## Al1 As2 Ga5 P4 (space group P3m1, No. 156), -0.8% uniaxial strain along [11-20]
DFT (PBE) results
direction-averaged hole mass m_h (harmonic mean): 0.174 mₑ
E_strained − E_unstrained: 0.522 meV per atom
axial stress under uniaxial loading (tensile positive): -0.880 GPa

## In1 N4 Sc2 Y1 (space group Pmm2, No. 25), -1% biaxial strain in the (001) plane
PET-OMAD-S (machine-learned potential) results
E_strained − E_unstrained: 3.002 meV per atom
avg. in-plane stress (+ = tension): -3.967 GPa

## Bi1 In1 Ni2 (space group P4mm, No. 99)
r2SCAN meta-GGA results
mean atomic volume: 17.7 A^3/atom

## ordered Hf0.5Ti0.5N (space group P4/mmm, No. 123), -0.8% uniaxial strain along [110]
DFT (PBEsol) results
mean atomic volume: 10.4 A^3/atom

## As4 Fe3 Ni1 (space group Pm, No. 6)
DFT (PBEsol) results
ΔE_f: -0.31 eV per atom

## F10 Fe1 Ga2 Mn1 (space group C2/m, No. 12)
MACE-MPA-0 (machine-learned potential) results
wavenumber of the lowest-lying optical phonon at the Brillouin zone centre (negative if imaginary): 40.45 1/cm

## Pb2STe (space group C2/m), -1.5% uniaxial strain along [001]
DFT (PBEsol) results
remark: doubtful: the gap is so narrow that the bands may be inverted
direction-averaged hole mass m_h (harmonic mean): 0.110 mₑ

## Li1 O6 Sb1 Sr3 (space group R-3c, No. 167)
PW91 results
ΔE_f: -2.56 eV per atom

## Al1 As2 B3 N2 (space group Cm, No. 8)
GFN1-xTB (tight binding) results
effective mass of electrons: 0.30 mₑ

## B2 ruthenium aluminide, at 12 GPa
SCAN results
calculated bandgap energy: 0.00 eV
experiment: RuAl (Pm-3m) at ambient pressure: band gap = 0 eV (metallic, no gap)

## Ba1 O6 Sr1 Zr2 (space group Cmcm, No. 63), +1.6% biaxial strain in the (001) plane
r2SCAN meta-GGA results
remark: doubtful
direction-averaged hole mass m_h (harmonic mean): 3.184 mₑ

## Ba2 Ca1 Se6 W1 (space group I4/m, No. 87)
DFT (PBEsol) results
remark: doubtful
near-Fermi-level density of states (DOS, window half-width ≈ 0.2 eV): 0.191 states/eV per atom

## Mo1 S6 Sn2 (space group R-3, No. 148), -0.5% uniaxial strain along [0001]
PBE+rVV10L results
calculated bandgap energy: 0.00 eV

## LiNbS3 (space group R-3), -0.75% uniaxial strain along [1-100]
DFT (PBEsol) results
direction-averaged hole mass m_h (harmonic mean): 0.734 mₑ
E_strained − E_unstrained: 0.276 meV per atom
axial stress under uniaxial loading (tensile positive): -0.540 GPa

## B1 scandium nitride, +1.2% uniaxial strain along [110]
DFT (PBE) results
mean atomic volume: 11.6 A^3/atom
experiment: unstrained ScN (Fm-3m): volume = 10.94 Å³/atom (diffraction)

## Gd2Ga3Al7 (space group P6322)
PBE+U results
calculated E_g sampled on the k-grid (possibly larger than the full-zone gap, set to 0 when less than 0.1 eV): 0.00 eV

## Ti1 W2 (space group I4/mmm, No. 139)
DFT (PBEsol) results
near-Fermi-level density of states (DOS, window half-width ≈ 0.2 eV): 0.940 states/eV per atom
mean Fermi speed: 4.453 10⁵ m/s
Drude plasma energy ħω_p averaged over directions: 6.410 eV
ħω_p,ab: 7.128 eV
intraband plasma frequency ω_p (E ∥ c): 4.654 eV
direction-averaged ρλ: 6.608 10⁻¹⁶ Ω m²

## Fe3Se4 (space group C2/m), spins ferromagnetic
DFT (PBE) results
near-Fermi-level density of states (DOS, window half-width ≈ 0.4 eV): 0.833 states/eV per atom
spin polarization near E_F: -21.43 %
maximum site-projected spin moment: 1.202 μB
experiment: Fe3Se4 (monoclinic Cr3S4 type, C2/m): ordered moment = 2.89 μB (powder, for Fe, 4.2 K, neutron diffraction)

## Cs2Pb2Cl3Br3 (space group P-4m2), +3% biaxial strain in the (001) plane, other dimensions held
DFT (PBE) results
remark: doubtful
E_strained − E_unstrained: 10.03 meV per atom

## kappa-alumina
DFT (PBE) results
lattice parameter a: 4.885 Å
b-axis lattice constant: 8.397 Å
unit-cell parameter c: 9.029 Å
crystal density: 3.658 g/cm^3
mean nearest-neighbor separation: 1.814 Å
minimum first-shell distance around O: 1.758 Å
experiment: a = 4.844, b = 8.33, c = 8.955 Å (diffraction, on the paper's own axes), density = 3.72 g/cm³ (κ)

## LaAlO3 (lanthanum aluminate) (space group I4/mcm, No. 140), +1.5% shear strain between [110] and [001]
r2SCAN meta-GGA results
effective mass of electrons: 0.62 mₑ

## Ca2 F8 Sn1 Sr1 (space group P4mm, No. 99)
SevenNet-0+D3(BJ) (machine-learned potential) results
wavenumber of the lowest-lying optical phonon at the Brillouin zone centre (negative if imaginary): -115.1 1/cm

## ordered In0.75Al0.25N (space group Pm, No. 6), on the lattice of In3GaN4
DFT-LDA results
calculated bandgap energy: 0.39 eV

## Dy2CoPb4 (space group P4/nmm)
DFT (PBE) results
lattice parameter a: 7.525 Å
unit-cell parameter c: 6.742 Å